Calculated properties

PBEsol gives an Ag dopant on a Na site in B1 NaI (1 out of 16) a lattice constant a of 6.378 Å, a ⟨dNN⟩ (dopant site, 6-fold coordination) of 3.066 Å and a ΔV/V (per-atom volumes) of -1.321 %. r²SCAN+D3(BJ) predicts that a sheet of GaInSSe (R3m) (3-layer) (remark: doubtful) has an EA of 5.2 eV. MACE-MPA-0 (machine-learned potential) gives the neutral O vacancy (next to 1 Al, 2 Ga and 1 In) in AlGa2InO6 (Cm) (30-atom supercell, referenced to the pure elements) a defect formation energy of 4.2 eV. PBE predicts that the (001) surface of Na3AsS4 (P-421c) (14.4 Å film) has an average nearest-neighbor distance of 2.457 Å, a film thickness (nucleus to nucleus) of 13.50 Å and a shortest interatomic contact of 2.192 Å. WC gives the (001) surface of MnP-type NiSi (Pnma) (14.0 Å film) an electron work function of 4.3 eV. As measured, NiSi (Pnma) has a work function of 4.84 eV (approximate value). HSE06@PBE gives a sheet of Hg2GeO4 (Fddd) (2-layer) an ionization energy of 8.0 eV. PBEsol+D3 gives brucite MgH2O2 (P-3m1) a reciprocal of the direction-averaged inverse hole effective mass of 1.196 m_e. PBE0 gives a C dopant on a P site in HgNa4P2 (R-3m) (1 out of 8) a calculated largest spacing between adjacent energy levels near the Fermi level of 0.786 eV, a calculated HOMO-LUMO energy gap ΔEHL of 0.000 eV, a total spin magnetic moment of the cell of 1 Bohr magnetons and a largest on-site spin moment of 0.530 Bohr magnetons. PBEsol gives a sheet of NiMnCl4 a lattice constant a of 3.512 Å, a cell parameter along the b axis of 6.090 Å, an average nearest-neighbor distance of 2.397 Å, a distance between the outermost atomic planes of 2.740 Å and an average distance between Ni and its 6 nearest neighbours of 2.380 Å. PBEsol gives the (0001) surface of Li2AgP (P63/mmc) (3.8 Å film) a surface formation energy of 0.6 J m⁻². PBE gives Al2In2NaK3 (P-4m2) (remark: doubtful: it includes the strain energy of another functional's geometry) a formation energy referenced to the F-43m phases of Na2InAl and K2InAl of 14.88 meV/atom. PBEsol gives ScBSe3 (I-4m2) (remark: without LO-TO splitting) a maximum zone-center phonon frequency (no LO-TO splitting) of 599 cm⁻¹. PBEsol gives Hf2TiVO8 (Cmm2) (remark: doubtful) a near-Fermi-level density of states (DOS, window half-width ≈ 0.4 eV) of 0.280 states/eV per atom and a near-EF spin polarization of 96.73 %. PET-OMAD-S (machine-learned potential) gives CdTe a polycrystalline longitudinal elastic wave velocity vl of 3.187 km/s, a transverse acoustic velocity vT in polycrystalline form of 1.533 km/s and an elastic-constant Debye temperature TD of 157.9 K. In the lab, it shows a longitudinal speed of sound of 3.4 km/s (zincblende, 300 K), a transverse speed of sound of 1.7 km/s (zincblende, 300 K) and a Debye temperature of 158 K. LDA predicts that NaCl-type HfC has a V/N of 12 Å3/atom. PBE+D3(BJ) gives Zn2PI (R3m) a B0 of 35 GPa. PW91 gives In2CaP2(11-20) surface (P63/mmc) (slab thickness = 4.0 Å) an ionization energy of 4.1 eV. PBEsol predicts that the neutral K vacancy (site 2 of 2) in NbTa2K3O9 (P4/mmm) (30-atom simulation cell) has an average nearest-neighbor outward relaxation at the defect site of 0.020 Å and a largest displacement of a host atom of 0.036 Å. r²SCAN+rVV10 gives a sheet of VSe2 (P-3m1) (1 ML) an electron work function of 5.2 eV. Experiment gives VSe2 (P-3m1) a work function of 5 eV (film, 1 layer, 300 K, synchrotron photoemission). PBEsol predicts that the neutral Al vacancy (site 2 of 3) in Al3LuO6 (R3) (40-atom supercell, referenced to the pure elements) has a defect formation energy of 11.4 eV. r2SCAN predicts that AlGaP2 (Cm) (remark: doubtful: it includes the strain energy of another functional's geometry) has an enthalpy of formation of -0.6 eV atom⁻¹. PBE predicts that a neutral Ti vacancy in HfTiN2 (Pmmn) (32-atom cell) has a near-Fermi-level density of states (DOS, window half-width ≈ 0.4 eV) of 0.351 states/eV per atom. PBEsol predicts that the (001) surface of PbCrO4 (P21/c) (6.9 Å film) (remark: doubtful) has a calculated lowest direct bandgap of 1.949 eV. When bulk PbCrO4 (monazite, monoclinic P21/n, P21/c) is measured, the band gap is 2.3 eV (optical absorption). PBE predicts that SnS2 (Pbcn) has an enthalpy of formation of -0.2 eV atom⁻¹. In the lab, SnS2 (P-3m1) shows a formation enthalpy of -167 kJ/mol, or -0.577 eV/atom (298 K).